The neutral point defect Ga_In (site 2 of 2) in GaIn3P2As2 (Amm2) (32-atom cell, μi = μi(pure element)) was studied in PBE (remark: doubtful: it includes the strain energy of another functional's geometry), where its defect formation enthalpy ΔHf equals -0.4 eV.
Within PBEsol, CuFe3Y6 (P-3) is found to have a maximum local spin moment of 0.846 μB and an E_mix (ref. Y3Cu2 and Y3Fe2, both P63/m) of 58.6 meV/atom.
Within PBE+D3(BJ), the neutral point defect V_Sb (7-fold site) in Sb2Te3 (Pnma) (simulation box of 40 atoms) is found to have an avg. 1NN radial relaxation around the defect (+ outward, − inward) of -0.118 angstrom and a largest displacement of a host atom of 0.603 angstrom.
The (11-20) surface of 2H-AlP (7.8 Å thick) was studied in PBE0@PBE, where its ionization energy equals 6.7 eV.
Within PBEsol, Cs2H4AsPO8 (Pm) is found to have a me* of 0.58 m_e.
A film with its surfaces parallel to the (11-20) planes of ZnMgSe2 (~8 Å slab cut parallel to the {110} planes of the cubic parent structure) was studied in PBE+D3, where its calculated energy gap equals 2.3 eV.
Within HSE06@PBE, GeWO5 (Cm) is found to have a calculated energy gap of 4.0 eV.
A two-dimensional (2D) nanosheet of GeSb2Se2Te2 was studied in revTPSS (remark: doubtful), where its electron affinity equals 4.1 eV.
Within LDA, a sheet of SnSSe (C2/m) (3 layers) is found to have a calculated energy gap of 0.8 eV. Experiment gives SnSSe (alloy, P-3m1) a band gap of 1.59 eV (nanostructure, diffuse reflectance).
Within MACE-MPA-0 (machine-learned potential), a neutral Pd vacancy (site 2 of 3) in PtPd5Si3 (Amm2) (36-atom cell, from the pure elements) is found to have a defect formation enthalpy ΔHf of 1.4 eV.
Ga4Al4P3N5 (I-42m) was studied in PBEsol (remark: doubtful: it includes the strain energy of another functional's geometry), where its formation energy per atom equals -0.6 eV per atom.
Within r2SCAN, the (10-10) surface of NbC (P6_3/mmc) (21.6 Å thick) is found to have a surface energy of 2.6 J/m2. In experiments on NbC (Fm-3m), the mean surface energy is 2.35 J/m².
Within PBEsol, PtNiSi (I-4m2) is found to have a cell length a of 3.893 angstrom, a cell parameter along the c axis of 5.436 angstrom, a mass density of 11.37 g/cc, a mean nearest-neighbour (NN) spacing of 2.374 angstrom and a minimum interatomic distance of 2.374 angstrom.
Within r2SCAN, O substituting for N (site 2 of 5) in GaAl4N5 (R3m) (20% O) (remark: doubtful) is found to have a total spin magnetic moment of the cell of 0.229 μB and a maximum local spin moment of 0.022 μB.
The (10-10) surface of Pd2Si (P-62m) (22.4 Å film) was studied in r2SCAN, where its density of electronic states g(E) within roughly 0.2 eV on either side of the Fermi level equals 0.202 states/eV per atom.
Within SevenNet-l3i5 (machine-learned potential), Mg8O7N (Fmmm) (near configuration) is found to have a binding energy Eb of the defect pair (negative for attraction) of 0.231 eV.